Calculated properties

ordered Si0.5Ge0.5O2 (I4_1md, no. 109) (uniaxial strain ∥ [001]: +1%) was studied in PBEsol+D3(BJ), where its volume equals 9 Å³/atom.
SnSi2O6 (C2, no. 5) (in the unit cell of TiSi2O6) was studied in DFT-PBEsol (remark: doubtful), where its hole mass (harmonic mean over directions) equals 3.056 m_e.
In2NAs (R3m, no. 160) (+1.6% biaxial strain parallel to (0001)) was studied in DFT-PBE, where its strain normal to the (0001) plane equals -0.982 %.
In the lab, unstrained TiN (cubic, Fm-3m) shows a bulk modulus of 325 GPa. TiN (Fm-3m, no. 225) (in the unit cell of ScN) was studied in DFT-PBE, where its bulk modulus equals 113 GPa.
A sheet of PtAsF (+3% uniaxial strain in its plane, at right angles to a shortest lattice vector, other dimensions held) was studied in DFT-PBEsol (remark: doubtful), where its electron affinity equals 4.2 eV.
GaIn2Lu (P4/mmm, no. 123) (uniaxial strain ∥ [100]: +1.6%) was studied in DFT-PBEsol, where its volume equals 22 Å³/atom.
Within DFT-PBE, ordered Mo0.5W0.5O3 (P4mm, no. 99) (uniaxial strain ∥ [100]: -1.5%) is found to have a calculated smallest direct gap of 0.185 eV.
Experimentally, SnO2 (rutile, P42/mnm) has a formation enthalpy of -138.8 kcal/mol, or -2.006 eV/atom. Within vdW-DF-C09, cubic fluorite SnO2 is found to have a formation energy of -1.6 eV/atom.
Cu2Li (P6/mmm, no. 191) was studied in DFT-PBEsol, where its resistivity times mean free path, ρλ (in the basal plane) equals 9.059 10⁻¹⁶ Ω m² and its resistivity times mean free path, ρλ (along c) equals 6.937 10⁻¹⁶ Ω m².
Within DFT-PBE, Mg4As2O9 (P-3, no. 147) (ordered, space group P-3, 67% unlike pairs) is found to have an electron effective mass of 0.36 m_e.
Within RPBE, Bi4MnZrCa2 (P-4m2, no. 115) is found to have a formation energy of -0.4 eV/atom.
Sn2N2S (P6_3/mmc, no. 194) was studied in DFT-PBEsol, where its formation energy equals 0.1 eV/atom.
Within SevenNet-0+D3(BJ) (machine-learned potential), ordered SnS1.5Se0.5 (Pmc2_1, no. 26) (uniaxial strain ∥ [010]: +2%) is found to have a volume of 23 Å³/atom.
ZnAgOsTa (P4mm, no. 99) (external pressure of 8 GPa) was studied in DFT-PBEsol, where its volume equals 15 Å³/atom.
ordered Sn0.5Ge0.5O2 (Cmmm, no. 65) (+1% biaxial strain parallel to (001)) was studied in PBE+D3(BJ), where its lowest optical phonon at the zone centre (negative if imaginary) equals 114.3 cm⁻¹.
NiPtCoFe (Pmmm, no. 47) was studied in DFT-PBEsol, where its longest distance from Pt to its first shell of neighbours equals 2.578 Å.
Within DFT (LDA), CuSnO2 (P4mm, no. 99) (remark: doubtful: it relaxed to a cell whose proportions differ from the given one's by over 8%) is found to have a formation energy of -1.1 eV/atom.
Within RPBE, ordered Hg0.5Zn0.5S0.5Se0.5 (R3m, no. 160) is found to have an electron effective mass of 0.05 m_e.
As measured, GeS0.25Se0.75 (alloy, Pnma) has a band gap of 1.27 eV (nanostructure, diffuse reflectance). Within DFT (LDA), ordered GeS0.25Se0.75 (Pm, no. 6) (uniaxial strain ∥ [010]: -2.25%) is found to have a calculated band gap of 0.7 eV.
Within rev-vdW-DF2, hexagonal TiB2 is found to have a density of states within about 0.2 eV of the Fermi level of 0.135 states/eV per atom.
fluorite-type CuAl2 (+1.5% biaxial strain parallel to (001)) was studied in EAM (force field), where its energy relative to the unstrained cell equals 7.017 meV/atom and its mean in-plane stress, positive in tension equals 4.984 GPa.
Na2CoAlO4 (C2/m) was studied in DFT-PBE (remark: doubtful), where its electron effective mass equals 1.70 m_e.
MoSnS2Te2 (Imm2) was studied in DFT-PBEsol, where its volume equals 27 Å³/atom.
In2GaScN4 (P3m1) was studied in DFT-PBEsol, where its volume equals 14 Å³/atom.